Computed values

Experimentally, unstrained In2Ge2O7 (C2/m) has a band gap of 4.43 eV.
Q: What does PBE give for monoclinic indium digermanate (+5.4% shear deformation between [100] and [010])?
A: The calculated minimum direct band gap is 1.975 eV.

Task: estimate the HSE06 result for Al5InAs2Sb4 (P3m1, #156).
Answer: calculated minimum direct band gap 1.026 eV

Q: What does r2SCAN give for Ta2ScLuO8 (P2, #3) (uniaxial [001] strain of -3%, laterally clamped)?
A: The calculated minimum direct band gap is 4.834 eV.

Q: What does HSE06@PBE give for ordered Ga0.5Al0.5P0.5Sb0.5 (R3m, #160)?
A: The calculated minimum direct band gap is 0.886 eV.

In experiments on unstrained TiO2 (rutile, P42/mnm), the smallest direct gap is 3.2 eV.
Q: What does PBE0 give for rutile TiO2 (P42/mnm) (+1% biaxial strain in the (001) plane)?
A: The calculated minimum direct band gap is 4.093 eV.

Q: What does LDA give for TiZnO2Cl2 (Pmm2, #25) (fixed CdTiO2Cl2 cell)?
A: The calculated minimum direct band gap is 2.130 eV.

Task: estimate the PBEsol result for Au2CaO4 (I41/a, #88).
Answer: calculated minimum direct band gap 1.600 eV

Task: estimate the PBEsol+D3(BJ) result for alpha-caustic soda (+4.5% (001) biaxial strain).
Answer: calculated minimum direct band gap 2.657 eV

Q: What does LDA give for Al3ScO6 (P-3m1, #164)?
A: The calculated minimum direct band gap is 4.212 eV.

When GaP0.6As0.4 (alloy, F-43m) is measured, the smallest direct gap is 2.16 eV (polycrystal, 1e+17 carriers per cm³, 300 K, electroreflectance).
Task: estimate the PBE result for Ga5P3As2 (R3m) (-0.75% biaxial strain in the (0001) plane).
Answer: calculated minimum direct band gap 0.844 eV

Task: estimate the PBE result for Tl3AsSe2S (Cm, #8) (2 GPa).
Answer: calculated minimum direct band gap 0.164 eV

Task: estimate the optB88-vdW result for Sc2CoIrO6 (C2/m).
Answer: calculated minimum direct band gap 0.522 eV

Q: What does HSE06@PBE give for Ca4RbAsO3 (P-6m2, #187) (+1.6% [0001] uniaxial strain)?
A: The calculated minimum direct band gap is 2.415 eV.

As measured, KTaO3 (Pm-3m) has a smallest direct gap of 4.35 eV (single crystal, spectroscopic ellipsometry).
Task: estimate the r2SCAN result for cubic perovskite potassium metatantalate.
Answer: calculated minimum direct band gap 3.239 eV

Task: estimate the GW (G0W0@PBE) result for ordered SrHf0.5Zr0.5O3 (P4/mmm, #123) (10 GPa).
Answer: calculated minimum direct band gap 5.385 eV

Experiment gives unstrained Si3N4 (c (cubic), Fd-3m) a band gap of 4.8 eV.
Task: estimate the PBEsol result for β-trisilicon tetranitride (P63/m, #176) (uniaxial [0001] strain of +2%, laterally clamped).
Answer: calculated minimum direct band gap 4.094 eV

In the lab, InTe (P63/mmc) shows a band gap of 2.1 eV (film, 1 layer, scanning tunnelling spectroscopy).
Q: What does HSE06@PBE give for InTe (P63/mmc) (-1.2% biaxial strain in the (0001) plane)?
A: The calculated minimum direct band gap is 1.088 eV.

Task: estimate the PBE+D4 result for AlGa2Sb3 (P3m1, #156).
Answer: calculated minimum direct band gap 0.295 eV

Task: estimate the HSE06+D3(BJ) result for a sheet of Bi2CdSe4.
Answer: calculated minimum direct band gap 1.817 eV

Q: What does GW (G0W0@PBE) give for marcasite-type osmium diphosphide (Pnnm, #58)?
A: The calculated minimum direct band gap is 1.027 eV.

Task: estimate the PBE0 result for ordered CuScS1.5Se0.5 (C2, #5) (-2% [100] uniaxial strain).
Answer: calculated minimum direct band gap 3.039 eV

In experiments on MgGeN2 (Pna21), the band gap is 4.28 eV (film, optical transmittance).
Task: estimate the HSEsol result for magnesium germanium nitride (R-3m, #166).
Answer: calculated minimum direct band gap 3.875 eV

Q: What does LAK give for SnSi4C5 (R3m) (-1.5% biaxial strain in the (0001) plane)?
A: The calculated minimum direct band gap is 2.908 eV.

Task: estimate the LDA result for monoclinic H2CdO2.
Answer: calculated minimum direct band gap 1.563 eV